Calculated properties

## Cd5BeS3Se3 [P3m1], Cl substituting for S (site 1 of 3), 1 in 12
MACE-MPA-0 (machine-learned potential) results
substitutional energy: -0.20 eV

## tetragonal HfZrTiN3 [I4mm, no. 107]
WC results
remark: doubtful: it includes the strain energy of another functional's geometry
formation energy: -2.13 eV per atom

## 2H-vanadium disulfide, sheet, 4 layers
LDA results
electronic density of states near the Fermi level (within about 0.2 eV): 0.944 states/eV per atom
maximum local spin moment: 0.001 Bohr magnetons

## tetragonal Hf2ZrTi2N5 [I4/mmm, no. 139], (110) slab, 8.8 Å film
PW91 results
electronic density of states near the Fermi level (within about 0.2 eV): 0.441 states/eV per atom

## rock-salt cesium fluoride
HSE06 results
calculated VBM–CBM gap: 7.36 eV
observed: band gap = 9.9 eV

## tetragonal SnCuO2 [P4mm, no. 99], sheet, 3 layers
PBE+D3(BJ) results
cleavage energy: 0.44 J/m2

## WMoGeSi3 [Amm2]
SevenNet-l3i5 (machine-learned potential) results
formation energy: -0.32 eV per atom

## orthorhombic Ag2Ti2SiGe [Pmn21, no. 31], (100) slab, 3.8 Å film
PBEsol results
workfunction: 4.19 eV